{"compound": "Ti3TaSi4", "space_group": "Pmmm", "system": "ε_[001] = -1%, uniaxial", "method": "PBEsol", "largest Si–ligand distance in the first coordination shell [Å]": 2.891, "average lateral strain [%]": 0.454}
{"compound": "Tl3AsSe3 (thallium arsenic selenide)", "space_group": "R3m", "method": "PBEsol", "computed energy gap [eV]": 0.29, "observed": "band gap = 1.3 eV"}
{"compound": "ordered HfSn0.25Ge0.25Si0.5O4", "space_group": "P-4m2", "system": "(001)-plane biaxial strain: +0.75%", "method": "PBE", "out-of-plane strain ε⊥ for the (001) orientation [%]": -0.512}
{"compound": "eta-Hf3N2", "space_group": "R-3m", "system": "(0001)-plane biaxial strain: -1%", "method": "r2SCAN", "volume [Å³ per atom]": 13.7}
{"compound": "lacunar spinel AlMo4S8", "space_group": "F-43m", "system": "(001)-plane biaxial strain: +1.5%", "method": "PBEsol", "volume [Å³ per atom]": 17.6, "observed": "unstrained AlMo4S8 (F-43m): volume = 17.65 Å³/atom (diffraction)"}
{"compound": "Pb4HgRh", "space_group": "I422", "system": "ε_[100] = +0.75%, uniaxial", "method": "PET-OMAD-S (machine-learned potential)", "energy difference ΔE with respect to the unstrained lattice [meV per atom]": 0.206, "uniaxial stress (tension positive) [GPa]": 0.356}
{"compound": "ZrSSe", "space_group": "P3m1", "method": "PBE+D3(BJ)", "lowest q = 0 optical phonon frequency ν_opt (minus sign if imaginary) [cm^-1]": 115.8}
{"compound": "Mn3K2Rb2O6", "space_group": "C2/m", "method": "PBE+U", "lattice parameter along the a axis [Å]": 10.04, "b-axis length [Å]": 6.395, "lattice constant c [Å]": 8.217, "cell angle beta (conventional cell) [deg]": 90.40}